Calculated properties

r2SCAN+D3(BJ) predicts that ZnSbS₃ [C2/m, monoclinic] (remark: without LO-TO splitting) has a highest-frequency Γ mode without LO–TO splitting of 349 cm-1.

When Mg2SiO4 (Fd-3m) is measured, the highest zone-centre phonon is 834 cm⁻¹ (Raman). DFT (PBEsol) gives Mg₂SiO₄ [Fd3̄m, cubic] (remark: without LO-TO splitting) a highest-frequency Γ mode without LO–TO splitting of 810 cm-1.